First-principles data

hybrid DFT (HSE06) run on AlAuC2N4(010) [C2/m], 7.9 Å slab finished: computed energy gap = 3.5 eV
HSE06@PBE run on wurtzite zinc telluride(11-20) [P63mc], 8.5 Å slab finished: computed energy gap = 3.0 eV [experiment: ZnTe (P63mc): optical gap 3.13 eV (nanostructure, 1.5 nm, (11-20) face, UV-Vis absorption)]
GLLB-SC run on wurtzite magnesium telluride(10-10) [P63mc], 16.0 Å slab finished: computed energy gap = 4.5 eV [experiment: bulk MgTe (β, wurtzite, P63mc): band gap 3.49 eV (direct)]
HSE06@PBE run on In2TeSe [R3m], two-dimensional crystal, layer number N = 1 finished: computed energy gap = 1.7 eV
TPSS run on In2Ga3PAs4 [I-4m2], (100) surface, 6.1 Å film finished: computed energy gap = 0.2 eV
DFT (r2SCAN) run on Ga2AlAs2Sb [P3m1], (11-20) surface, 8.2 Å film finished: computed energy gap = 1.2 eV
HSE06+D3(BJ) run on ZnHgSTe [P3m1], (11-20) surface, 8.6 Å film finished: computed energy gap = 2.0 eV
DFT (PBEsol) run on Pt2GeSi [P21/c], (001) surface, 7.3 Å film finished: computed energy gap = 0.0 eV
B3LYP run on SnSi2O6 [C2] finished: computed energy gap = 5.5 eV
HSE06@PBE run on Au2O3 (gold(III) oxide) [Fdd2], (010) surface, 12.8 Å slab (remark: doubtful: the step to a band edge, which was taken from another method's bands, may not hold here) finished: computed energy gap = 1.1 eV
revPBE run on Bi4Te3S3, two-dimensional crystal finished: computed energy gap = 0.6 eV
HSE06@PBE run on YSeH [P-6m2] finished: computed energy gap = 2.3 eV